First-principles data

ZrO2 (zirconia) in Pnma; PBE0@PBE; theoretical minimum direct energy gap: 6.995 eV [experiment: ZrO2 (monoclinic, P21/c): smallest direct gap 5.3 eV (electron energy loss spectroscopy)]
CuInS2 (copper indium sulfide) in P6_3/mmc, Ni substituting for Cu, 1/8 substitution; r2SCAN+rVV10 (remark: doubtful); theoretical largest Eg near the Fermi energy: 0.404 eV [experiment: undoped CuInS2 (chalcopyrite, I-42d): band gap 1.5 eV (298 K)]
Zn4SO3 in P-43m; r²SCAN (remark: doubtful: it includes the strain energy of another functional's geometry); ΔE_mix vs. F-43m ZnO and F-43m ZnS: 86.22 meV per atom
CdZn3O4 in Pm; AM05; enthalpy of formation: -1.3 eV/atom